[PBE] CsCl-type ruthenium monoaluminide: density of electronic states g(E) within roughly 0.2 eV on either side of the Fermi level = 0.804 states/eV per atom, mean Fermi speed = 5.513 10⁵ m/s, G_VRH = 106.4 GPa, VRH-averaged elastic modulus E = 271.0 GPa, elastic stiffness c11 = 313.4 GPa, elastic stiffness c12 = 142.7 GPa; vs expt.: shear modulus = 106 GPa (polycrystal, experimental column of Table 8), Young's modulus = 267 GPa
[PBE] SnGe2Se2Te (No. 156), -0.75% uniaxial strain along [11-20]: calculated electronic band gap = 0.33 eV
[PBE] La2Pd4Ga3Al3 (No. 191): average volume per atom = 19.0 Å³ per atom
[PBEsol] B2 NiMn (Pm-3m): ΔHf = 0.03 eV/atom